DFT results

## WSSe, sheet
LDA results
remark: doubtful
CBM depth below vacuum: 4.2 eV

## C18H12N4 [No. 2], at a pressure of 0.5 GPa
DD-r2SCANH results
theoretical energy gap: 2.9 eV

## Al2GaPAs2 [No. 44], [100], [001] shear strain component = +2.25%
PBEsol results
hole eff. mass (directional harmonic avg.): 0.233 m_0
ΔE vs. the undeformed cell: 1.919 meV per atom
σ_shear: 1.245 GPa

## strontium zinc oxide (Sr3ZnO4) [No. 38], lattice parameters set to Ba3ZnO4 values
evGW0@r2SCAN results
theoretical energy gap: 3.1 eV

## strontium zirconium oxide (Sr2Zr3O8) [No. 12]
r2SCAN+D3(BJ)-ATM results
electron band mass: 1.28 m_0

## Re3Co [P63/mmc], on the lattice of Mn3Co
rMS-RPBEl results
D(E) averaged from about 0.2 eV below to about 0.2 eV above EF: 0.655 states/eV per atom

## Cd2HgSe2Te [No. 156]
MGGAC results
electron band mass: 0.11 m_0

## MgTiSi2O7 [C2]
PBEsol results
hole eff. mass (directional harmonic avg.): 1.984 m_0
median photon energy hν for optical transitions: 8.452 eV

## WMo5Al2 intermetallic [No. 115]
HSEsol results
D(E) averaged from about 0.2 eV below to about 0.2 eV above EF: 0.361 states/eV per atom

## SrMgZn2In2 intermetallic [No. 164]
PET-OMat-S (machine-learned potential) results
mean atomic volume: 24 Å^3/atom

## Al8P5As3 [No. 38]
PET-OMat-S (machine-learned potential) results
Debye temperature ΘD from the average sound velocity: 464.7 K

## PdHg6 intermetallic [No. 166]
MS-PBEl results
D(E) averaged from about 0.2 eV below to about 0.2 eV above EF: 0.331 states/eV per atom

## AlB2-type CrB2, -1% equibiaxial strain in (0001)
BLYP+SOC results
D(E) averaged from about 0.2 eV below to about 0.2 eV above EF: 0.731 states/eV per atom
maximum spin magnetic moment on a single atom: 0.891 Bohr magnetons
magnitude of the largest atomic orbital magnetic moment: 0.010 Bohr magnetons
measured: unstrained CrB2 (hexagonal C32 (AlB2-type), P6/mmm): ordered moment 0.5 μB (single crystal, for Cr, neutron scattering)

## cesium vanadium nitride (CsVN2) [No. 227], -1% axial strain in the [110] direction
HSE06 results
density ρ: 4.978 g/cc
mean nearest-neighbor separation: 2.194 Å
shortest N–neighbor distance in the first coordination shell: 1.787 Å
maximum first-shell bond length around nitrogen: 1.793 Å
mean strain normal to the load axis: 0.307 %

## AgIn5 intermetallic [No. 140], at a pressure of 3 GPa
HSE06 results
mean atomic volume: 24 Å^3/atom

## Ba3Ti2O3S4 [No. 173]
HSE06 results
remark: doubtful
hole eff. mass (directional harmonic avg.): 3.787 m_0

## BeAg2SiTe3S [No. 1]
HSE06 results
ΔEf: -0.3 eV/atom

## Cu4HfZrSe6 [Pm], +1.6% uniaxial strain along [010]
PET-OMAD-S+D3(BJ) (machine-learned potential) results
mean atomic volume: 19 Å^3/atom

## Ca4MgCdP2As2 [No. 8], +1% equibiaxial strain in (001)
HSE06 results
maximum first-shell bond length around phosphorus: 2.973 Å
(001) out-of-plane strain: -0.877 %

## BClBrI [No. 11], +1% equibiaxial strain in (010)
G0W0+BSE results
binding energy of the lowest zero-momentum exciton: 2.631 eV
first bright exciton energy EX: 5.150 eV
n(589 nm) with excitonic effects: 1.696

## FeB-type TiSi [Pnma]
r2SCAN+D3(BJ)-ATM results
mean atomic volume: 15 Å^3/atom

## GdFeO3-type SrRuO3, [010], [100] shear strain component = +2.25%
PBEsol results
mean nearest-neighbor separation: 2.073 Å
shortest Ru–neighbor distance in the first coordination shell: 1.974 Å
maximum first-shell bond length around ruthenium: 1.985 Å

## Ru9Pt intermetallic [No. 187]
SevenNet-0 (machine-learned potential) results
mean atomic volume: 14 Å^3/atom

## titanium tungsten nitride (TiWN2) [No. 156], -0.8% axial strain in the [1-100] direction
MACE-MPA-0 (machine-learned potential) results
remark: doubtful: it relaxed to a cell whose proportions differ from the given one's by over 8%
mean atomic volume: 12 Å^3/atom